First-principles data

| compound | space group | method | remark | result | measured |
|---|---|---|---|---|---|
| AcCrAsH | P4/nmm | r2SCAN | - | energy of formation -0.89 eV/atom | - |
| Cs2Al4O7 | P-1 | r2SCAN | - | net moment 0.00 μB/atom | - |
| Sr4CuZnW2O12 | P4/m | r2SCAN | - | density 6.95 g/cm³; energy above competing phases 15 meV/atom; cohesive energy 5.73 eV/atom | - |
| CoMnF4 | I41md | r²SCAN+U | - | largest atomic moment 4.23 μB; magnetisation 0.00 T; lead of parallel spins over the best other order -20 meV per magnetic atom | - |
| AgBiSnSe3 | P3m1 | HSEsol | - | net moment 0.00 μB/atom | - |
| GePN3 | Pna21 | r²SCAN+rVV10 | - | net moment 0.00 μB/atom | - |
| Rb2HgO2 | P42/mcm | r²SCAN+rVV10 | - | net moment 0.00 μB/atom | - |
| Cs2HgCrCl6 | I4/mmm | r²SCAN+U+rVV10 | - | volume 28.3 Å³/atom | - |
| SbC2H5Cl2 | P-1 | r²SCAN+rVV10 | - | density 2.65 g/cm³; energy above competing phases 65 meV/atom; cohesive energy 3.64 eV/atom | - |
| Nb5NiAuGa | Fmmm | r2SCAN | - | net moment 0.00 μB/atom | - |
| trilithium tantalate | P2/c | r2SCAN | - | density 5.93 g/cm³; energy above competing phases -25 meV/atom; cohesive energy 5.70 eV/atom | - |
| Ba2HfF8 | Pnma | HSE06 | - | calculated band gap 9.20 eV | - |
| KF3 | R-3m | HSE06 | - | calculated band gap 4.29 eV | - |
| Be(BF4)F | P31c | an optimally tuned hybrid | - | calculated band gap 15.44 eV | - |
| Y2ScB5 | Cmcm | PBE | - | shear modulus 98 GPa; Young's modulus 227 GPa | - |
| SrCaCu2P2 | P63/mmc | HSE06 | - | volume 19.8 Å³/atom | - |
| Li3Ti2B6 | P-6m2 | r2SCAN | - | volume 10.8 Å³/atom | - |
| FeGaAs2O8 | P2/m | r²SCAN+U | - | volume 9.7 Å³/atom | - |
| LiRhRuI6 | Fdd2 | r²SCAN+rVV10 | - | volume 30.0 Å³/atom | - |
| Ru8B7P | Amm2 | r2SCAN | - | energy of formation -0.36 eV/atom | - |
| NbCI | Pmmn | r²SCAN+D3 | - | energy of formation -0.29 eV/atom | - |
| NaMnTiBr6 | P312 | r²SCAN+U+rVV10 | - | density 4.01 g/cm³ | - |
| YMg2Cr3S8 | R-3m | r2SCAN | - | calculated least direct gap 1.80 eV | - |
| BaPtSi | P213 | PBE | - | density 7.94 g/cm³; cohesive energy 4.96 eV/atom; states at Fermi level 0.23 per eV per atom | - |
| Li2Ni5Ga | I4/mmm | PBE | - | largest atomic moment 0.15 μB; magnetisation 0.07 T; size of the spin polarisation at Fermi level 5 % | - |
| U3P3S | Cc | r2SCAN | the crystal is unstable | energy given off in reacting with ice 2.12 eV per molecule | - |
| Cs2Cr3S4 | Cm | r²SCAN+rVV10 | - | gain of a non-collinear order over the lowest collinear one 0.0 meV per magnetic atom; gain of a non-collinear order with the crystal held 0.0 meV per magnetic atom; gain of a non-coplanar order over the lowest flat or collinear one 0.0 meV per magnetic atom; gain of the lowest order found, collinear or not, over the try's own 0.0 meV per magnetic atom; net moment per magnetic atom with spins free to turn 0.00 μB; magnetisation with spins free to turn 0.00 T | - |
| ScNiZn | Cmcm | r2SCAN | - | shear modulus 52 GPa; Young's modulus 136 GPa | - |
| BiCdO2Br | P21/m | HSE06 | - | calculated band gap 3.57 eV | BiCdO2Br (alloy, I4/mmm): band gap 2.76 eV (nanostructure, diffuse reflectance) |
| LaMg2Ni9 | R-3m | r2SCAN | - | net moment 0.27 μB/atom | - |
| LiSc2SbO6 | Pmn21 | r2SCAN | - | density 4.48 g/cm³; energy above competing phases -5 meV/atom; cohesive energy 5.78 eV/atom | - |
| Na2AgSbI6 | R3 | r2SCAN | - | energy of formation -0.78 eV/atom | - |